Calculated properties

rVV10 run on SnBr2I2 (C2/c), at 1.5 GPa finished: cell volume per atom = 35.8 Å3/atom
hybrid DFT (HSE06) run on NaLi2MoF6 (R-3), -3% uniaxial strain along [0001] finished: cell volume per atom = 12.1 Å3/atom
DFT-PBEsol run on In2Ga3Sb3As2 (R3m) finished: cell volume per atom = 28.5 Å3/atom
Stillinger-Weber (force field) run on Hg2Cd2Se3Te (Pm), +0.75% biaxial strain in the (100) plane finished: cell volume per atom = 29.6 Å3/atom
vdW-DF2 run on B19 MoIr (Pmma), -1% biaxial strain in the (001) plane finished: cell volume per atom = 15.9 Å3/atom; vs experiment: unstrained MoIr (Pmma): volume = 14.64 Å³/atom (diffraction)
AM05 run on NaLiTlSb (R3m) (remark: doubtful: it relaxed to a cell whose proportions differ from the given one's by over 8%) finished: cell volume per atom = 28.1 Å3/atom
DFT (LDA) run on SnGe3Si8 (P3m1) finished: cell volume per atom = 21.1 Å3/atom
hybrid DFT (HSE06) run on AgIn2NiBiSb (C2), at 2 GPa finished: cell volume per atom = 21.4 Å3/atom